Calculated properties

Measurements on Nb (Im-3m) find a volume of 17.98 Å³/atom (diffraction). GFN1-xTB (tight binding) predicts that bcc Nb has a volume of 19 Å³ per atom.
PET-OMat-S (machine-learned potential) gives ordered Sc0.625In0.375N (Pmm2, No. 25) a volume of 12 Å³ per atom.